| formula | space group | case | theory | remark | result | experiment |
|---|---|---|---|---|---|---|
| Al6InSb7 | R3m, rhombohedral | substitutional Si on the Sb site (Si_Sb) (site 2 of 7), 14.3% Si | LDA (VWN) | - | calculated width of the largest electronic gap close to EF 0.623 eV; calculated occupied-unoccupied gap 0.000 eV | - |
| β-MgMoO4 | C2/m | - | HSEsol | - | calculated width of the largest electronic gap close to EF 5.366 eV; calculated occupied-unoccupied gap 5.366 eV | optical gap = 4.97 eV (the energy at which the edge's Urbach tails converge, from 100 to 500 K, by optical absorption, on a single crystal) |
| MgSiO3 post-perovskite | - | substitutional Ta on the Mg site (Ta_Mg), 1 in 12 | N12 | - | calculated width of the largest electronic gap close to EF 4.133 eV; calculated occupied-unoccupied gap 0.251 eV | undoped MgSiO3 (enstatite, Pbca): band gap = 8.8 eV (300 K, normal-incidence specular reflectance) |
| IrMgNaH6 | F-43m, cubic | substitutional Mn on the Ir site (Mn_Ir), 1 in 4 | LC-ωPBE | doubtful: the run may have ended in a false, metastable or unconverged electronic or spin state | calculated width of the largest electronic gap close to EF 2.685 eV; calculated occupied-unoccupied gap 0.000 eV | - |
| UMnO4 | Imma | neutral Mn vacancy, 24-atom cell | HSE | - | calculated width of the largest electronic gap close to EF 0.919 eV; calculated occupied-unoccupied gap 0.000 eV; net spin magnetisation per cell 13 μ_B; largest atomic spin magnetic moment 4.061 μ_B | - |
| Cu3VS2Te2 | Cmm2 | neutral V-on-Te antisite, 32-atom cell | HSE | - | calculated width of the largest electronic gap close to EF 0.843 eV; calculated occupied-unoccupied gap 0.843 eV; net spin magnetisation per cell 5 μ_B; largest atomic spin magnetic moment 3.179 μ_B | - |
| AgIn5S4Se4 | P-42m | neutral S-on-Se antisite, 28-atom cell | HSE | - | calculated width of the largest electronic gap close to EF 1.195 eV; calculated occupied-unoccupied gap 1.195 eV | - |
| 2H-SnS2 | - | substitutional Co on the Sn site (Co_Sn), 1 in 9 | HSE | - | calculated width of the largest electronic gap close to EF 1.775 eV; calculated occupied-unoccupied gap 0.000 eV | undoped SnS2 (P-3m1): band gap = 2.34 eV (indirect absorption edge at 5-300 K) |
| Ba2Bi2O7 | Imma | Rb substituting for Ba (site 2 of 2), 1 in 8 | HSE | - | calculated width of the largest electronic gap close to EF 1.405 eV; calculated occupied-unoccupied gap 0.000 eV | - |
| K3YB2O6 | Pnnm | P substituting for O (site 2 of 2), 1 in 24 | HSE | doubtful | calculated width of the largest electronic gap close to EF 2.267 eV | - |
| WZnO4 | P2/c, monoclinic | substitutional Re on the W site (Re_W), 1 in 4 | HISS | doubtful | calculated width of the largest electronic gap close to EF 2.394 eV | - |
| Al3GaBAs5 | R3m, rhombohedral | - | DD-RSH-CAM | - | calculated width of the largest electronic gap close to EF 0.905 eV; calculated occupied-unoccupied gap 0.905 eV | - |
| Cd5ZnSe6 | P3m1 | neutral Se interstitial, 36-atom cell | HSE | - | calculated width of the largest electronic gap close to EF 1.349 eV; calculated occupied-unoccupied gap 1.349 eV | - |
| ZnCdGeO4 | Imma, orthorhombic | substitutional Hg on the Zn site (Hg_Zn), 1 in 4 | DD-RSH-CAM | - | calculated width of the largest electronic gap close to EF 3.071 eV; calculated occupied-unoccupied gap 3.071 eV | - |
| ThBaK2S4 | P2/m, monoclinic | substitutional La on the Th site (La_Th), 1 in 4 | mTASK | - | calculated width of the largest electronic gap close to EF 4.303 eV; calculated occupied-unoccupied gap 0.000 eV | - |
| SnTiBa2O6 | Fm-3m, cubic | - | HSE03 | - | calculated width of the largest electronic gap close to EF 4.286 eV; calculated occupied-unoccupied gap 4.286 eV | - |
| ZnBa2Si2O7 | C2/c, monoclinic | substitutional S on the O site (S_O) (site 4 of 4), 1 in 14 | DD-PBE0 | - | calculated width of the largest electronic gap close to EF 6.689 eV; calculated occupied-unoccupied gap 6.689 eV | - |
| AsSe2 | C2/m, monoclinic | substitutional P on the Se site (P_Se) (site 3 of 4), 1 in 24 | HSE06+D3(BJ) | - | calculated width of the largest electronic gap close to EF 1.094 eV; calculated occupied-unoccupied gap 0.000 eV | - |
| CdCu2SiS2Te2 | C2, monoclinic | substitutional Cl on the Te site (Cl_Te), 1 in 8 | HSE | - | calculated width of the largest electronic gap close to EF 1.446 eV; calculated occupied-unoccupied gap 0.000 eV | - |
| HgCd6Te7 | R3m, rhombohedral | neutral Cd vacancy (V_Cd) (site 5 of 6), 42-atom cell | HSE | - | calculated width of the largest electronic gap close to EF 0.788 eV; calculated occupied-unoccupied gap 0.000 eV | - |
| VNaCs2O4 | P2_1/m, monoclinic | neutral Cs vacancy (Vac_Cs) (7-fold site), 32-atom cell | r²SCAN+D3(BJ)-ATM | - | calculated width of the largest electronic gap close to EF 4.237 eV; calculated occupied-unoccupied gap 0.000 eV | - |
| CuCoMgO4 | Imma, orthorhombic | neutral O vacancy (V_O) (3-fold site), 28-atom cell | HSE | - | calculated width of the largest electronic gap close to EF 1.097 eV; calculated occupied-unoccupied gap 1.097 eV; net spin magnetisation per cell 10 μ_B; largest atomic spin magnetic moment 1.741 μ_B | - |
| V2ZnO6 | C2, monoclinic | substitutional Pd on the Zn site (Pd_Zn), 1 in 4 | SG4 | doubtful: this method may have relaxed the cell to another structure than the given one | calculated width of the largest electronic gap close to EF 1.173 eV; calculated occupied-unoccupied gap 1.173 eV | undoped V2ZnO6 (C2/m): band gap = 2.09 eV (powder, diffuse reflectance) |
| Al2GaN3 | C2/m, monoclinic | substitutional O on the N site (O_N) (site 1 of 4), 1 in 18 | GGA-PBEsol | - | calculated width of the largest electronic gap close to EF 2.692 eV; calculated occupied-unoccupied gap 0.000 eV | Al2GaN3 (alloy, P63mc): band gap = 4.87 eV (film, optical transmittance and reflectance) |
| Sn3Si5 | P-4m2 | Al substituting for Sn (site 2 of 2), 1 in 12 | HSE | - | calculated width of the largest electronic gap close to EF 0.632 eV; calculated occupied-unoccupied gap 0.000 eV | - |
| K4HClBr2 | P2/m, monoclinic | substitutional Se on the Cl site (Se_Cl), 1 in 4 | HSE | - | calculated width of the largest electronic gap close to EF 3.565 eV; calculated occupied-unoccupied gap 1.136 eV; net spin magnetisation per cell 1 μ_B | - |
| Sn3Ba4O10 | I4/mmm, tetragonal | substitutional Bi on the Sn site (Bi_Sn) (site 1 of 2), 1 in 6 | HSE | doubtful | calculated width of the largest electronic gap close to EF 0.751 eV; net spin magnetisation per cell 0.500 μ_B; largest atomic spin magnetic moment 0.099 μ_B | - |
| β-GaCuO2 | - | - | HSE12 | - | calculated width of the largest electronic gap close to EF 1.561 eV; calculated occupied-unoccupied gap 1.561 eV | band gap = 1.47 eV (powder, diffuse reflectance absorption edge) |
| HfGeN2O | Cm, monoclinic | substitutional C on the N site (C_N) (next to 2 Ge and 1 Hf), 1 in 14 | DD-r²SCANH | - | calculated width of the largest electronic gap close to EF 4.027 eV; calculated occupied-unoccupied gap 4.027 eV; net spin magnetisation per cell 1 μ_B; largest atomic spin magnetic moment 0.571 μ_B | - |
| Cd5S3Se2 | C2 | In substituting for Cd (site 1 of 3), 1 in 15 | MS1 | - | calculated width of the largest electronic gap close to EF 1.155 eV; calculated occupied-unoccupied gap 0.000 eV | - |
| CuLa2LiO2S2 | P-4m2, tetragonal | substitutional Cd on the Cu site (Cd_Cu), 1 in 4 | r²SCAN | - | calculated width of the largest electronic gap close to EF 1.732 eV; calculated occupied-unoccupied gap 0.000 eV | - |
| AlK3O3 | C2/m, monoclinic | neutral Al vacancy (V_Al), 28-atom cell | PBEsol+D3 | - | calculated width of the largest electronic gap close to EF 2.894 eV; calculated occupied-unoccupied gap 0.000 eV | - |